DFT results

NbTaPdS6 in Cm, #8 | r2SCAN+D3(BJ) | computed band gap 0.00 eV
(311)-oriented antifluorite Mg2Ge surface in Fm-3m, #225, 5.8 Å film | HSEsol | computed band gap 0.00 eV [measured: bulk Mg2Ge (cubic, Fm-3m): band gap 0.55 eV]
(0001)-oriented Y2O3 surface in R-3c, #167, 14.9 Å film | DFT-PBEsol | computed band gap 2.39 eV [measured: bulk Y2O3 (cubic, Ia-3): band gap 5.6 eV]
InBPSb in P3m1, #156 | HSE06@PBE | computed band gap 0.88 eV
FeRbCl3 in P63/mmc, #194 | DFT-PBEsol | computed band gap 0.00 eV
Al4P2AsSb in Pmm2, #25 | PW91 | computed band gap 0.62 eV
(10-10)-oriented Ge3Si surface in P63mc, #186, 10.4 Å film, hydrogen-capped | DFT-PBE | computed band gap 0.79 eV
KNaF2 in R-3m, (11-20) surface, 8.7 Å film | HSE06@PBE | computed band gap 6.76 eV
CSi3 in P3m1, #156 | PBE+D3(BJ) | computed band gap 0.00 eV
PtBaSb3 in Fmm2, #42 | DFT-r2SCAN | computed band gap 0.00 eV
ZnMg2O3, (001)-oriented slab, about 9 Å thick ({110} on the underlying cubic axes), with Cd for the outermost Mg | DFT-HSE06 | computed band gap 1.45 eV
Al2TeSe in R3m | HSE03 | computed band gap 1.44 eV
ferrite (Fe), (110) slab, 10.0 Å film | DFT-PBEsol | computed band gap 0.00 eV [measured: bulk Fe (Im-3m): band gap 0 eV (a metal, no gap)]
AlBN2 in P3m1, (11-20) surface, 10.0 Å film | DFT-PBE | computed band gap 2.53 eV
Pb2SSe in P4/nmm, #129 | DFT-HSE06 | computed band gap 0.69 eV [measured: PbS0.5Se0.5 (alloy, Fm-3m): band gap 0.33 eV (300 K)]
SnPt, (10-10)-oriented slab, about 7 Å thick | DFT (LDA) | computed band gap 0.00 eV
ZnO in F-43m | WC | computed band gap 0.56 eV [measured: band gap 3.27 eV (zinc blende)]
2H-WS2 in P63/mmc, #194, 2D form, 3 layers | r2SCAN+rVV10 | computed band gap 1.39 eV [measured: WS2 (2H, P63/mmc): optical gap 1.99 eV (monolayer, film, photoluminescence)]
Ga3In3Se2Te4 in Cm, #8, 2D form, 2 layers | HSE06@PBE | computed band gap 1.58 eV
(001)-oriented TiZr2N3 surface in I4/mmm, #139, 20.3 Å film | DFT-PBE | computed band gap 0.00 eV
PtCoSi4 in R-3m, #166 | DFT-PBE | computed band gap 0.00 eV
PtBaSb in P-6m2, #187 | WC | computed band gap 0.00 eV [measured: band gap 0 eV (a metal, no gap)]
(11-20)-oriented Ge5Si surface in P3m1, #156, 8.1 Å film, hydrogen-capped | DFT-r2SCAN | computed band gap 1.33 eV
Hf2ZrNb2S10 in Cm | DFT (LDA) | computed band gap 0.00 eV